Compound; Symmetry; Case; Method; Remark; Result; experiment
GaAl₂PAs₂; #156; uniaxial [0001] strain of -0.5%; PBE; -; cell volume per atom 22.7 Å^3/atom; -
TiRuO3; R3c; at 2.5 GPa; r2SCAN; -; cell volume per atom 10.2 Å^3/atom; -
BaPbGe₂O₆; #123; -; MACE-MPA-0 (machine-learned potential); -; cell volume per atom 12.3 Å^3/atom; -
LiNbO₃; #99; sheared by +2.25% between the [001] and [110] axes; MACE-MPA-0 (machine-learned potential); without LO-TO splitting; highest phonon wavenumber at q = 0 (without LO–TO splitting) 738 cm-1; unstrained LiNbO3 (R-3): highest zone-centre phonon 738 cm⁻¹ (powder, Raman scattering)
cubic CsPbBr₃; #221; -; PBE; -; ΔHf -1.40 eV/atom; -
LaLuAl₂O₆; #121; -; PBEsol; -; calculated minimum vertical band gap 3.822 eV; -
ordered Sn₂.₅Si₁.₅C; #8; -; r2SCAN; -; near-Fermi-level density of states (DOS, window half-width ≈ 0.2 eV) 0.333 states/eV per atom; -
Ca2ZrSnO6; P4/mmm; -; SevenNet-l3i5 (machine-learned potential); -; incompressibility 153 GPa; -